DFT results

Q: What does GGA-PBE give for the (001) surface of C49 TiSi2 in Cmcm (5.3 Å film)?
A: The WF is 4.27 eV.
In the lab, TiSi2 (Fddd) shows a work function of 3.95 eV.

Task: estimate the r²SCAN result for the (101) SrRh₂Ge₂ surface in I4/mmm (3.9 Å film).
Answer: WF 4.55 eV

Task: estimate the LDA result for the (100) Sb₂Te₃ surface in Immm (4.3 Å film).
Answer: WF 4.39 eV
Experiment gives Sb2Te3 (R-3m) a work function of 4.45 eV.

Q: What does r²SCAN give for the (010) surface of CuAl3 in R-3m (8.4 Å film)?
A: The WF is 4.05 eV.

Q: What does GGA-PBE give for a (001) slab of brezinaite (Cr₃S₄) (5.4 Å film)?
A: The WF is 5.34 eV.

Q: What does GGA-PBEsol give for the (112̄0) ordered PbS₀.₅Se₀.₅ surface in R3̄m (6.4 Å film)?
A: The WF is 4.38 eV.

Q: What does GGA-PBEsol give for the (010) FeCoNi surface in Imm2 (3.5 Å film)?
A: The WF is 4.77 eV.

Task: estimate the GGA-PBE result for the (100) rutile MoO₂ surface in P4₂/mnm (7.0 Å film).
Answer: WF 4.69 eV
When MoO2 (P21/c) is measured, the work function is 5.9 eV (photoemission spectroscopy).

Task: estimate the LDA result for substitutional I on the Te site (I_Te) (next to 3 Ge) in a sheet of GeSb₂SeTe₃ (1 in 12) (remark: doubtful).
Answer: WF 3.93 eV

Q: What does GGA-PBEsol give for the (110) TiPdZn₂ surface in P4/mmm (6.4 Å film)?
A: The WF is 4.51 eV.

Q: What does LDA give for the (100) surface of PdS2 in Pbca (8.3 Å film)?
A: The WF is 5.60 eV.

Q: What does r2SCAN+rVV10 give for the (11-20) surface of PdSe in P63/mmc (7.6 Å film)?
A: The WF is 5.24 eV.

Task: estimate the GGA-PBEsol result for the (110) L10 PdAu surface (8.0 Å film).
Answer: WF 5.43 eV

Task: estimate the GGA-PBE result for the (0001) alpha-Ti surface (13.8 Å film).
Answer: WF 4.39 eV
Experimentally, the (0001) surface of Ti (P63/mmc) has a work function of 4.6 eV ((0001) face).

Q: What does GGA-PBEsol give for the (100) LaRu₂As₂ surface in I4/mmm (4.2 Å film)?
A: The WF is 3.81 eV.

Q: What does r²SCAN give for the (110) surface of BaPbSO6 in F-43m (8.8 Å film) (remark: doubtful: the cell's symmetry or starting geometry may have kept it from a lower structure)?
A: The WF is 5.91 eV.

Q: What does GGA-PBEsol give for the (001) NiFe surface in Pmma (8.6 Å film)?
A: The WF is 4.65 eV.

Q: What does rVV10 give for a sheet of SnCuO2 in P4mm (1 layer) (remark: doubtful)?
A: The WF is 5.13 eV.

Task: estimate the GGA-PBE result for the (100) WMoC surface in I4̄m2 (8.6 Å film).
Answer: WF 4.32 eV

Task: estimate the LDA result for the (010) marcasite-type NiSb₂ surface (12.5 Å film).
Answer: WF 4.69 eV

Task: estimate the LDA result for the (110) TiAu₂ surface in I4/mmm (4.8 Å film) (remark: doubtful).
Answer: WF 4.88 eV

Task: estimate the GGA-PBE result for the (001) orthorhombic MoGe₂ surface (12.8 Å film).
Answer: WF 4.00 eV

Task: estimate the r²SCAN result for the (010) TiPtCuAl₃ surface in Amm2 (7.4 Å film).
Answer: WF 4.18 eV

Task: estimate the GGA-PBE result for the (001) Ti₂NbN₃ surface in Immm (13.7 Å film).
Answer: WF 3.40 eV

Task: estimate the GGA-PBEsol result for the (001) surface of rock-salt TiN in Fm-3m (19.1 Å film).
Answer: WF 3.06 eV
In experiments on TiN (Fm-3m), the work function is 4.7 eV.

Task: estimate the GGA-PBEsol result for the (110) W₂Cr₅ surface in C2/m (4.0 Å film) (remark: doubtful).
Answer: WF 4.49 eV

Task: estimate the optB86b-vdW result for the (0001) LiHg₃ surface in P6₃/mmc (7.1 Å film).
Answer: WF 4.22 eV

Task: estimate the GGA-PBEsol result for a thin (100)-oriented layer of RuCo₂ (about 9 Å thick ({10-12} on the underlying hexagonal axes), with Rh for the outermost Co).
Answer: WF 4.82 eV

Task: estimate the GGA-PBE result for the (001) Pd surface (5.9 Å film).
Answer: WF 5.11 eV
As measured, Pd (Fm-3m) has a work function of 4.97 eV (after 1000 h outgassing at 900 K, photoelectric).

Q: What does GGA-PBEsol give for the (100) Sc₂S₂Se surface in I4̄m2 (9.4 Å film)?
A: The WF is 5.35 eV.

Q: What does GGA-PBE give for the (001) CoB surface in Pnma (7.8 Å film)?
A: The WF is 5.08 eV.

Task: estimate the GGA-PBE result for the (112̄0) FeCoSi₄ surface in R3̄m (7.5 Å film) (remark: doubtful).
Answer: WF 4.64 eV